Computed values

GLLB-SC predicts that CuAlO2 (P63/mmc) (on the lattice of CuGaO2) has a theoretical E_gap of 3.11 eV. DFT (LDA) predicts that AgLiNb₂O₆ (#146) (constrained to the NaLiNb₂O₆ lattice) has a theoretical E_gap of 1.83 eV. Measurements on unstrained GaPO4 (P3121) find a band gap of 7.1 eV. B3LYP predicts that GaPO₄ (#20) (uniaxial strain ε = -1.6% along [010]) has a theoretical E_gap of 6.77 eV. Experimentally, ZrO2 (P21/c) has a band gap of 5.5 eV. PBE0@PBE gives monoclinic ZrO2 (P21/c) a theoretical E_gap of 6.30 eV. DFT-PBE predicts that KBiTe₂ (#166) (constrained to the TlBiTe₂ lattice) has a theoretical E_gap of 1.06 eV. DFT-r2SCAN gives BaLaCo2O6 (P4/mmm) (no spin) a theoretical E_gap of 0.00 eV. DFT-PBEsol predicts that Sc6FeSb2 (P-62m) (-3% biaxial strain in the (0001) plane, other dimensions held) has a theoretical E_gap of 0.00 eV. DFT-PBEsol predicts that Ti₂TaNi₂Al₁₁ (#99) has a theoretical E_gap of 0.00 eV. DFT-PBEsol gives Ba₃TaHf₂O₉ (#123) a theoretical E_gap of 0.00 eV. DFT-HSE06 gives BaCaTi₂O₆ (#8) a theoretical E_gap of 3.52 eV. PBE0 gives Ba₂AgSb (#225) a theoretical E_gap of 0.96 eV. DFT-HSE06 predicts that B₄NPAs₂ (#25) (at p = 4.5 GPa) has a theoretical E_gap of 0.00 eV. DFT (LDA) gives AuFe (R-3m) (on the lattice of NiFe) a theoretical E_gap of 0.00 eV. DFT-HSE06 gives ScInAl₂N₄ (#1) (P1-type order, 56% pairs of dissimilar atoms) a theoretical E_gap of 3.32 eV. DFT-PBEsol gives FeRuCo2Ni2 (Pm) (+2% uniaxial strain along [010]) a theoretical E_gap of 0.00 eV. Experimentally, unstrained Cu2PbGeS4 (trigonal) has a band gap of 1.55 eV. LAK gives Cu2PbGeS4 (I-4) (+2.4% biaxial strain in the (001) plane, other dimensions held) a theoretical E_gap of 1.04 eV. HSE06@PBE gives Cs₂Tl₂I₃Cl₃ (#160) a theoretical E_gap of 1.07 eV. LAK predicts that SiGe5N8 (Pm) (+3% biaxial strain in the (001) plane) has a theoretical E_gap of 2.86 eV. DFT-PBEsol predicts that La5ScO9 (P3m1) has a theoretical E_gap of 3.24 eV. WC predicts that MgCu₂O₄ (#88) (at p = 6 GPa) has a theoretical E_gap of 0.54 eV. PBE+D3(BJ) gives TiMoS₄ (#187) (uniaxial strain ε = +1.5% along [11̄00]) a theoretical E_gap of 0.00 eV. HSE06+D3(BJ) gives LiBiGe2O6 (P4/mmm) (at 3 GPa) a theoretical E_gap of 2.42 eV. WC gives Sn2TaNb3Ge4Sb2 (I4mm) (on the lattice of Bi2TaNb3Ge4Sb2) a theoretical E_gap of 0.00 eV. PBE+D3(BJ) predicts that SnHfSSe3 (Pm) has a theoretical E_gap of 0.00 eV. DFT-PBE predicts that In6WO12 (R-3) has a theoretical E_gap of 2.07 eV. DFT-PBEsol predicts that WNbMo₂ (#10) has a theoretical E_gap of 0.00 eV. Measurements on Ba0.5Sr0.5TiO3 (alloy, Pm-3m) find an optical gap of 3.2 eV (film, spin-coated at 8000 rpm on Si, annealed at 850 C, Tauc plot from reflectance). PBE0 predicts that BaSrTi2O6 (Fm-3m) has a theoretical E_gap of 3.91 eV. DFT-PBE predicts that Sn₂GePb₂ (#160) has a theoretical E_gap of 0.00 eV. Experiment gives NaCl (Fm-3m) a band gap of 8.5 eV. DFT-HSE06 predicts that rock-salt NaCl has a theoretical E_gap of 6.44 eV. Experimentally, LiCaAlF6 (P-31c) has an optical gap of 11.07 eV (VUV absorption edge at 112 nm). RPBE predicts that LiCaAlF6 (P-31m) has a theoretical E_gap of 2.43 eV. Measurements on Mg0.5Zn0.5O (alloy) find a band gap of 4.5 eV (film). HSE06@PBE predicts that ordered Mg₀.₅Zn₀.₅O (#166) has a theoretical E_gap of 4.46 eV. HSE06@PBE predicts that ZrGe2SiO8 (Cmmm) has a theoretical E_gap of 4.04 eV.